Calculated properties

rhombohedral CuFe3O6 (R3), compare: mixture
functional: LDA against the same mixture
LDA energy relative to the mixture of competing phases: -45 meV atom⁻¹

tetragonal LiScS2 (I4_1/amd)
functional: r2SCANh
theoretical E_g^dir: 2.27 eV
ρ_calc: 2.71 g cm⁻³
formation energy ΔE_cp relative to the most competing phases: 27 meV atom⁻¹

orthorhombic RbAgScF6 (Imma)
functional: r2SCAN+rVV10
largest atomic magnetic moment: 0.52 μ_B
net magnetization: 0.00 T
E(lowest non-FM order) − E(FM): -27 meV per magnetic atom

rhombohedral VF3 (R-3c)
functional: r2SCAN+U
average volume per atom: 12.6 Å³ per atom
expt.: volume = 12.95 Å³/atom (diffraction)

tetragonal MnCuAl2 (I4/mmm)
functional: DFT-r2SCAN
ρ_calc: 5.33 g cm⁻³
formation energy ΔE_cp relative to the most competing phases: 67 meV atom⁻¹
atomization energy per atom: 3.79 eV per atom
total DOS at the Fermi energy: 0.44 per eV per atom

CaF2·4H2O (P1)
functional: r2SCAN+D3
net magnetic moment μ: 0.00 Bohr magnetons per atom

monoclinic perovskite BiMnO3 (C2/c)
functional: r2SCAN+U
largest atomic magnetic moment: 3.42 μ_B
net magnetization: 0.75 T
E(lowest non-FM order) − E(FM): 29 meV per magnetic atom
expt.: saturation moment per atom = 0.72 μB (monoclinic distorted perovskite, ceramic, 5 K, magnetometry); BiMnO3 (monoclinic perovskite, C2): ordered moment = 3.2 μB (for Mn, 20 K, neutron powder diffraction)

orthorhombic NiSiS (Pca2_1)
functional: DFT-r2SCAN
enthalpy of formation: -0.47 eV per atom

hexagonal Eu2NBr (P6_3/mmc)
functional: DFT-r2SCAN
ρ_calc: 7.41 g cm⁻³
formation energy ΔE_cp relative to the most competing phases: 15 meV atom⁻¹
atomization energy per atom: 4.22 eV per atom
total DOS at the Fermi energy: 0.53 per eV per atom

tetragonal KMn2SbTe (I4mm)
functional: DFT-r2SCAN
average volume per atom: 29.4 Å³ per atom

monoclinic CuMnO2 (C2/m)
functional: a test of r2SCAN+U's magnetic order (no splitting calculated)
HSE06 mean altermagnetic band splitting: 0.000 eV

tetragonal NiVReO6 (P4_2nm)
functional: DFT-r2SCAN
enthalpy of formation: -1.91 eV per atom